CHGNet 0.3.0 (machine-learned potential) predicts that antiperovskite Ca3SnO (Pm-3m) (-0.75% biaxial strain in the (111) plane) has a min. optical phonon freq. at Γ (imag. as negative) of -196.7 cm^-1.
PBEsol gives In$_4$BAs$_3$Sb$_2$ (R3m) a ΔE$_f$ of 0.16 eV/atom.
PBEsol gives CsAgS (P-6m2) a min. optical phonon freq. at Γ (imag. as negative) of 66.65 cm^-1.
HSE06 gives Au$_2$GeSTe$_2$ (P3m1) a ΔE$_f$ of 0.06 eV/atom.
r2SCAN predicts that HgAl4Sb4S (R3m) has a volume per atom of 28.8 Å3/atom.
PBEsol gives YTlSSe (P$\bar{6}$m2) (remark: doubtful) an electron effective mass of 0.46 m₀.
PBEsol gives tellurium (P3$_1$21) (shear strain of +4.5% between the [0001] and [1$\bar{1}$00] directions) (remark: doubtful: it relaxed to a cell whose proportions differ from the given one's by over 8%) an elastic strain energy of 9.940 meV/atom and a σ$_{shear}$ of 2.271 GPa.
LDA predicts that ThTeF$_2$ (Pmmn) (remark: doubtful) has an orientationally averaged effective hole mass (harmonic average) of 0.440 m₀.
PBEsol on HSE06 bands + SOC predicts that lithium cadmium phosphide (LiCdP) (P6$_3$mc) has a 300 K electron mobility averaged over x, y and z of 1383 cm²/(V s), an ab-plane electron mobility μ$_e$ at T = 300 K of 1121 cm²/(V s), an electron mobility (∥ c, 300 K) of 1906 cm²/(V s), a directionally averaged hole mobility at 300 K of 147.8 cm²/(V s), a 300 K ab-plane hole mobility μ$_h$ of 63.01 cm²/(V s) and a μ$_h$ (∥ c, 300 K) of 317.4 cm²/(V s).
HISS predicts that CoPdZn10 (C2/m) has a theoretical bandgap of 0.00 eV.
HSE06 gives the La-Rh compound La$_2$Rh (R$\bar{3}$m) (remark: without LO-TO splitting) a maximum zone-center phonon frequency (no LO-TO splitting) of 131 cm^-1.
TASK predicts that Mg$_2$Zn$_4$S$_5$Se (P3m1) has an electron effective mass of 0.25 m₀.
MACE-MPA-0 (machine-learned potential) gives the V-Cr compound VCr$_2$ (I4/mmm) (remark: without LO-TO splitting) a maximum zone-center phonon frequency (no LO-TO splitting) of 324 cm^-1.
HSE12s gives nickel palladium zinc arsenide (NiPdZn$_2$As$_2$) (P$\bar{4}$m2) (-1.5% uniaxial deformation along [100]) a volume per atom of 16.0 Å3/atom.
rVV10 predicts that Bi$_2$OSe$_2$ (C2/m) has an electron effective mass of 0.19 m₀.
r²SCAN+rVV10+SOC predicts that Nb$_2$CSi (Imm2) (remark: doubtful: the cells may differ in a second way, such as a distortion that only some of them made, so their differences needn't come from the stated change) has a DOS near E$_F$ (about ±0.2 eV) of 0.266 states/eV per atom and a Fermi velocity averaged over the Fermi surface of 2.702 10⁵ m/s.
r²SCAN+D3(BJ)-ATM+SOC gives Ti$_3$HfC$_3$N (Amm2) (using the Ti$_3$NbC$_3$N cell parameters) a DOS near E$_F$ (about ±0.2 eV) of 0.205 states/eV per atom.
rev-vdW-DF2 gives tin lead sulfide (Sn$_3$PbS$_8$) (R$\bar{3}$) (remark: doubtful: it includes the strain energy of another functional's geometry) a ΔE$_f$ of -0.36 eV/atom.
r2SCAN predicts that indium aluminum nitride (InAl$_5$N$_6$) (P31m) has a min. optical phonon freq. at Γ (imag. as negative) of 177.2 cm^-1, a κ$_l$,avg (300 K) of 83.65 W/mK, a c-axis lattice thermal conductivity at 300 K of 88.30 W/mK and an average lattice thermal conductivity of the isotopically pure crystal at 300 K of 83.91 W/mK.
PBEsol gives Ti6N (P-31m) (+1% biaxial strain in the (0001) plane) a min. optical phonon freq. at Γ (imag. as negative) of 159.6 cm^-1.
r2SCAN gives ZGP (I$\bar{4}$2d) (using the ZnGeAs$_2$ cell parameters) (remark: without LO-TO splitting) a maximum zone-center phonon frequency (no LO-TO splitting) of 332 cm^-1. Experiment gives unstrained ZnGeP2 (I-42d) a highest zone-centre phonon of 399 cm⁻¹ (optical phonon spectroscopy).
r²SCAN+D3(BJ) predicts that the Hf-Au-In-Ga compound Hf$_4$Au$_4$InGa$_3$ (P$\bar{4}$3m) (under 4 GPa) has a volume per atom of 19.8 Å3/atom.
MACE-MPA-0 (machine-learned potential) predicts that cadmium zinc indium oxide (CdZnIn$_4$O$_8$) (R3m) ((0001) in-plane biaxial strain of +0.8%) (remark: without LO-TO splitting) has a maximum zone-center phonon frequency (no LO-TO splitting) of 583 cm^-1.
SCAN gives cesium sodium tantalum selenide (Cs$_2$NaTaSe$_4$) (I$\bar{4}$2m) an electron effective mass of 0.77 m₀.